Calculated properties

PET-OMat-S (machine-learned potential) run on MoPtGa intermetallic [#65], -1% uniaxial strain along [100] finished: energy difference ΔE with respect to the unstrained lattice = 0.358 meV/atom, uniaxial stress σ (positive in tension) = -0.707 GPa
DFT (PBEsol) run on manganese vanadium aluminum sulfide Mn2V3AlS8 [#166] finished: net magnetization = 0.28 Bohr magnetons per atom
DFT (PBEsol) run on Nb3Fe2Au intermetallic [#123] finished: polycrystalline transverse sound velocity = 2.483 km/s, Debye temperature from elastic wave velocities = 338.3 K
DFT (LDA) run on HgAsSb [P3m1], +1% biaxial strain in the (0001) plane (remark: doubtful: it relaxed to a cell whose proportions differ from the given one's by over 8%) finished: computed energy gap = 0.00 eV
r²SCAN+D3(BJ) run on krypton [#229] (remark: doubtful) finished: direction-averaged hole mass mh (harmonic mean) = 2.151 m0
PET-OMat-S (machine-learned potential) run on CdY2Cu2 intermetallic [#127] finished: heat of formation = -0.34 eV/atom
B1WC run on aluminum copper sulfide AlCuS2 [#166], on the lattice of ScCuS2 finished: computed lowest direct band-gap energy E_dir = 3.214 eV; vs measured: unstrained AlCuS2 (I-42d): band gap 3.46 eV
DFT (r2SCAN) run on Sn3GeTe4 [P2/c] finished: computed energy gap = 0.28 eV
DFT (PBEsol) run on HfZr2GeO8 [#139] finished: heat of formation = -2.85 eV/atom
hybrid DFT (HSE06) run on barium scandium oxide Ba2Sc2O5 [#123], at 20 GPa finished: computed energy gap = 3.14 eV
DFT (PBEsol) run on CdZn3S3Se [#160] finished: heat of formation = -0.50 eV/atom
DFT (PBEsol) run on CoCuAl intermetallic [#156] finished: volume = 12.3 A^3/atom
HSE06+D3(BJ) run on Hf2SnS4Te2 [P3m1], -0.8% biaxial strain in the (0001) plane finished: density of states within about 0.2 eV of the Fermi energy = 0.130 states/eV per atom
GFN1-xTB (tight binding) run on niobium tungsten molybdenum sulfide NbWMoS6 [#156] (remark: doubtful: it relaxed to a cell whose proportions differ from the given one's by over 8%) finished: volume = 16.8 A^3/atom
MACE-MPA-0 (machine-learned potential) run on MoRuCo intermetallic [#11] finished: volume = 13.3 A^3/atom
DFT (r2SCAN) run on Hf7AlN2 [Fm-3m] finished: Hill-averaged Poisson ratio = 0.304, vL (polycrystal) = 4.564 km/s, polycrystalline transverse sound velocity = 2.422 km/s, Debye temperature from elastic wave velocities = 309.6 K